Calculated properties

When HfZrNb2N4 in I-4m2 is calculated with DFT-r2SCAN, the formation energy from the elements is -1.5 eV atom⁻¹. Experiment gives Pd2Si (P-62m) a formation enthalpy of -240.2 kJ/mol, or -0.8297 eV/atom. When palladium silicide (Pd2Si) in Fm-3m is calculated with DFT-PBE (remark: doubtful: it includes the strain energy of another functional's geometry), the formation energy from the elements is -0.6 eV atom⁻¹. When TiNbRu2 in P4/mmm is calculated with PW91 (remark: doubtful: it includes the strain energy of another functional's geometry), the formation energy from the elements is -0.5 eV atom⁻¹. We ran DFT-PBE on Ga3PSb2 in Imm2 and found that its formation energy from the elements is -0.2 eV atom⁻¹. We ran RPBE on KTiS2 in P-3m1 and found that its formation energy from the elements is -1.2 eV atom⁻¹. When Ba4Cl5F3 in P-43m is calculated with DFT (LDA), the formation energy from the elements is -3.1 eV atom⁻¹. When SiSn in Imm2 is calculated with DFT-r2SCAN, the formation energy from the elements is 0.2 eV atom⁻¹. When TaMoC2 in P-6m2 is calculated with DFT-r2SCAN, the formation energy from the elements is -0.3 eV atom⁻¹. When SnZnS2 in P-4m2 is calculated with DFT-PBEsol, the formation energy from the elements is -0.4 eV atom⁻¹. When Na4IF3 in Pm-3m is calculated with DFT (LDA), the formation energy from the elements is -2.2 eV atom⁻¹. We ran TPSS on Na4IBr3 in Pm-3m and found that its formation energy from the elements is -1.6 eV atom⁻¹. In the lab, YMg (Pm-3m) shows a formation enthalpy of -25.2 kJ/mol (powder). When CsCl-type YMg is calculated with DFT-r2SCAN, the formation energy from the elements is -0.1 eV atom⁻¹. We ran DFT-PBEsol on damiaoite (PtIn2) and found that its formation energy from the elements is -0.5 eV atom⁻¹. When TaRhCo2 in P4/mmm is calculated with SevenNet-l3i5 (machine-learned potential), the formation energy from the elements is -0.3 eV atom⁻¹. We ran PET-MAD-S 1.6 (machine-learned potential) on YScInN3 in I4mm and found that its formation energy from the elements is -1.4 eV atom⁻¹. When TaTi2B6 in R-3m is calculated with DFT-r2SCAN (remark: doubtful: it includes the strain energy of another functional's geometry), the formation energy from the elements is -1.0 eV atom⁻¹.